DFT results

Within r²SCAN, ScNb3C3 in I4_132 is found to have a V/N of 13.0 Å³/atom.
Within r²SCAN, Ga27As25N2 in P1 is found to have a V/N of 21.7 Å³/atom.
Within HSE06, Er2Ti2O7 in Fd-3m is found to have a V/N of 11.4 Å³/atom.
Within r2SCAN+rVV10, KGaHf2O6 in Cmcm is found to have a V/N of 14.6 Å³/atom.
Cs5Na13(BO3)6 in P1 was studied in r²SCAN, where its V/N equals 14.1 Å³/atom.
CaHg2O2 in Cmc2_1 was studied in r²SCAN, where its V/N equals 18.8 Å³/atom.
Within r²SCAN, Tl2Sc5N4 in P-3m1 is found to have a V/N of 14.6 Å³/atom.
Experimentally, BiVO4 (Pbcn) has a volume of 13.51 Å³/atom (diffraction). orthorhombic BiVO4 was studied in r²SCAN, where its V/N equals 13.3 Å³/atom.
Within r²SCAN, Heusler Ni2HfAl in Fm-3m is found to have a V/N of 13.8 Å³/atom.
Within HSEsol, Ba6Lu3MgHO9Br4 in Amm2 is found to have a V/N of 19.4 Å³/atom.
Mn4NiBi2 in I4/mcm was studied in r²SCAN, where its V/N equals 19.2 Å³/atom.
AgHgCdTe3 in C2/m was studied in r²SCAN, where its V/N equals 32.8 Å³/atom.
Within r²SCAN, Sr3Ga2SnGe3O14 in P321 is found to have a V/N of 13.6 Å³/atom.
Within HSE06, ZnWN2 in P63/mmc is found to have a V/N of 9.8 Å³/atom.
Within r²SCAN, ScGeBi in Cmcm is found to have a V/N of 24.6 Å³/atom.
Ag24TaO4(PO4)7 in I23 was studied in r2SCANh, where its V/N equals 13.8 Å³/atom.